Compound  Space group  System  Method  Computed bandgap energy [eV]  measured
hexagonal ZnTe  P63mc  -1.2% biaxial strain in the (0001) plane  GLLB-SC  2.1  ZnTe (P63mc): band gap = 2.3 eV (nanostructure, micro-photoluminescence of single nanowires at room temperature)
ZnIn2  Fm-3m  on the lattice of AuIn2  PBEsol  0.0  -